{"formula": "AsGaInN", "sg": "Pmm2, No. 25", "xc": "PBE", "remark": "without LO-TO splitting", "maximum zone-center phonon frequency (no LO-TO splitting) [cm-1]": 424}
{"formula": "GaSb", "sg": "I4̄m2, No. 119", "case": "-2.25% strain along the [110] axis, no transverse cell relaxation", "xc": "PBEsol", "remark": "without LO-TO splitting", "maximum zone-center phonon frequency (no LO-TO splitting) [cm-1]": 160, "observed": "unstrained GaSb (zinc blende, F-43m): highest zone-centre phonon 225.6 cm⁻¹ (Raman scattering)"}
{"formula": "Al₃CuIrNi", "sg": "Cmcm, No. 63", "xc": "PBEsol", "remark": "without LO-TO splitting", "maximum zone-center phonon frequency (no LO-TO splitting) [cm-1]": 406}
{"formula": "In2AsP", "sg": "P-4m2", "case": "-2% uniaxial strain along [001]", "xc": "PBE", "remark": "without LO-TO splitting", "maximum zone-center phonon frequency (no LO-TO splitting) [cm-1]": 282}